Calculated properties

Compound	Space group	Case	lab value	Theory	Remark	Result
Ti₂MoPt	P4/mmm	-	-	r²SCAN+SOC	-	electronic density of states near the Fermi level (within about 0.2 eV) 0.688 states/eV per atom; average electron speed at the Fermi level 3.301 10⁵ m/s
YbMn₂Sn₂	I4/mmm	-	-	MACE-MPA-0 (machine-learned potential)	not the ground state; without LO-TO splitting	highest phonon wavenumber at q = 0 (without LO–TO splitting) 182 cm-1
VFeCoPt	Pmmm	-	-	DFT (LDA)	doubtful	magnetic moment per atom 0.37 Bohr magnetons per atom
VBr2I	Ama2	spins up-down-up-down	-	rev-vdW-DF2	-	maximum spin magnetic moment on a single atom 1.701 Bohr magnetons; E − E(FM start) 98.87 meV per V atom; electronic density of states near the Fermi level (within about 0.4 eV) 0.910 states/eV per atom
Fe₃GaC₂	P6₃/mmc	-	-	PET-OMat-S (machine-learned potential)	-	lowest optical phonon frequency at Γ (imaginary shown as negative) 53.04 cm-1
Nb5Ir7	Pmm2	-	-	rMS-RPBEl	-	computed energy band gap 0.00 eV
CaEuMg₄Cu₄	P1̄	-	-	DFT-HSE06	-	electronic density of states near the Fermi level (within about 0.2 eV) 0.414 states/eV per atom; spin polarisation in the vicinity of the Fermi level 3.69 %; maximum spin magnetic moment on a single atom 6.984 Bohr magnetons
Ag₃LaGa₂O₆	C2/m	-2% axial strain in the [100] direction	-	DFT-r2SCAN	-	computed min. direct gap 1.417 eV
WCrO₆	P4/nmm	at 5 GPa	-	DFT-r2SCAN	-	electronic density of states near the Fermi level (within about 0.4 eV) 0.115 states/eV per atom
SrFe₂O₆	P3̄1m	-	-	DFT-HSE06	not the ground state	maximum spin magnetic moment on a single atom 2.793 Bohr magnetons
Al₇Sb₅As₂	R3m	at 4.5 GPa	-	MACE-MPA-0 (machine-learned potential)	-	volume 26.2 Å3/atom
Co3Ag2Cu	C2/m	-	-	EAM (force field)	without LO-TO splitting	highest phonon wavenumber at q = 0 (without LO–TO splitting) 259 cm-1
Pt₂PdNi₃	P2/m	in the Co₂PdNi₃ lattice	-	DFT (LDA)	-	electronic density of states near the Fermi level (within about 0.2 eV) 1.683 states/eV per atom; spin polarisation in the vicinity of the Fermi level -26.34 %; maximum spin magnetic moment on a single atom 0.442 Bohr magnetons
ZnCdAl₄O₈	F4̄3m	at 8 GPa	-	DFT-PBEsol	-	computed min. direct gap 3.426 eV
M'-type gadolinium tantalate	-	-	-	SCAN+rVV10	doubtful: it includes the strain energy of another functional's geometry	E_form -3.57 eV/atom
SiZr₂N	Immm	-	-	MACE-MPA-0 (machine-learned potential)	-	lowest optical phonon frequency at Γ (imaginary shown as negative) 97.82 cm-1
gadolinium trihydride	P6₃/mmc	+1% isotropic strain within the (0001) plane	GdH3 (P-3c1): optical gap = 2.55 eV (at an unstated temperature, by optical transmission, on a film)	DFT-HSE06	-	computed energy band gap 0.00 eV
SnZnSeTe	P6₃mc	-	-	DFT-HSE06	doubtful: it includes the strain energy of another functional's geometry	E_form -0.42 eV/atom
AuCd₅	P2₁/m	-	-	PET-OMAD-S (machine-learned potential)	doubtful: it relaxed to a cell whose proportions differ from the given one's by over 8%	lowest optical phonon frequency at Γ (imaginary shown as negative) 28.16 cm-1
In₂B₂N₃As	P3m1	-	-	vdW-DF-cx	-	E_form -0.08 eV/atom
C₈H₄N₂	P2₁/c	at 4.5 GPa	-	HSE06+D3	-	computed energy band gap 3.69 eV
LiVBr₄	P2/m	spiral magnetic structure, 120° turn angle	-	rVV10	-	magnetic moment per atom 0.00 Bohr magnetons per atom
BaO₄	P2/m	-	-	rev-vdW-DF2	doubtful: the cell isn't fully relaxed	volume 15.4 Å3/atom
Na₄BaAs₂	R3̄m	under biaxial strain of +3% in the (101̄0) plane, other dimensions fixed	-	DFT-HSE06	-	average distance from each atom to its closest neighbor 3.056 Å; shortest Ba–neighbor distance in the first coordination shell 3.566 Å; maximum distance from Ba to its first-shell neighbors 3.740 Å